Calculated properties

According to r²SCAN, γ-TiCu has a wavenumber of the lowest-lying optical phonon at the Brillouin zone centre (negative if imaginary) of 181.8 cm-1. According to BLYP, 9R Li ([0001] axis strained uniaxially by +1%) has a V/N of 19.7 Å^3/atom. Measurements on unstrained Li (R-3m) find a volume of 21.06 Å³/atom (20 K, diffraction). According to PBEsol, TiTaWSi6 (space group P2, no. 3) ([001] axis strained uniaxially by +1.5%) has a near-Fermi-level density of states (DOS, window half-width ≈ 0.2 eV) of 0.348 states/eV per atom, an elastic strain energy of 3.324 meV atom⁻¹ and a uniaxial stress (tension positive) of 5.215 GPa. According to GFN1-xTB (tight binding), MoWSSe3 (space group P3m1, no. 156) ([0001] axis strained uniaxially by -1.5%) (remark: doubtful: it relaxed to a cell whose proportions differ from the given one's by over 8%) has a directionally averaged hole effective mass (harmonic mean) of 0.616 m₀, an elastic strain energy of 1.205 meV atom⁻¹ and a uniaxial stress (tension positive) of -1.439 GPa. At the PBE level, LiBiO3 (space group R-3c) (remark: doubtful) shows a directionally averaged hole effective mass (harmonic mean) of 2.997 m₀. At the LDA level, AlGaP2Se8 (space group C2) shows a directionally averaged hole effective mass (harmonic mean) of 0.446 m₀. At the MACE-MPA-0 (machine-learned potential) level, NdVO3 (space group Pm-3m, no. 221) (at 3 GPa) shows a V/N of 12.0 Å^3/atom. As measured, NdVO3 (Pm-3m) at ambient pressure has a volume of 11.77 Å³/atom (diffraction). At the PBEsol0 level, Sc2Ge2Se2S3 (space group P3m1, no. 156) (biaxial ε∥ = -0.5%, (0001) plane) shows a calculated minimum vertical band gap of 1.976 eV.